First-principles data

When free carriers (electrons) in ZnBaS2 (Pnma, orthorhombic) is calculated with HSE06 + SOC, the peak relaxation-time-normalized power factor at 300 K with S at least 100 μV K⁻¹ in absolute value is 3.1 ×10¹⁰ W/(m K² s).

When Na2HgMnI6 (R3) is calculated with r²SCAN+U+rVV10, the mercury electric field gradient (Vzz) is 0.47 ×10²¹ V/m², the EFG asymmetry parameter η at the Hg site is 0.01, the absolute value of the nuclear quadrupole coupling constant of mercury is 4.39 MHz and the highest-frequency Hg NQR line is 2.20 MHz.

As measured, VPbO3Cl (Pnma) has a band gap of 2.25 eV (powder, diffuse reflectance). We ran G0W0@r²SCAN on VPbO3Cl (Pnma, orthorhombic) (structure from r2SCAN with the rVV10 vdW correction) and found that its calculated smallest direct gap is 3.72 eV.

As measured, LaCuOSe (P4/nmm) has a band gap of 2.8 eV (ZrCuSiAs type). We ran G0W0@r²SCAN, plus r²SCAN's shift by spin-orbit coupling on lanthanum copper oxyselenide (P4/nmm, tetragonal) (with r2SCAN cell and atomic positions) and found that its calculated band gap is 2.77 eV.

We ran r²SCAN+rVV10 shifted to the HSE06 gap on Pa2TeCl8 (C2/m, monoclinic) and found that its absorption coefficient at 589 nm from direct transitions is 4.2 per μm.

When the 193Ir Mössbauer spectrum of Ti3Rh2Ir (P4/mmm) is calculated with r2SCAN meta-GGA, the Ir quadrupole splitting is -0.33 mm/s, the iridium electric field gradient (Vzz) is -2.16 ×10²¹ V/m² and the EFG asymmetry parameter η at the Ir site is 0.00.

We ran r²SCAN with HSE06 band edges on Li on Sr's site in Sr2MgMoO6 (I4/m) and found that its E_ZPL (electron capture, initial charge 0) is 2.61 eV, its Franck-Condon shift dFC for capture of an electron by a center of charge 0 is 1.14 eV, its mean phonon energy ħω for electron capture at q = 0 is 51 meV, its lower-bound Huang-Rhys factor for capture of an electron by the defect with charge 0 is 22.4, its classical barrier for nonradiative electron capture in the 0 charge state is 0.47 eV and its peak emission energy Eem for electron capture at charge 0 (if radiative) is 1.47 eV.

We ran r²SCAN+U on PbEu (P4/mmm, tetragonal) and found that its Weiss temperature is -80 K.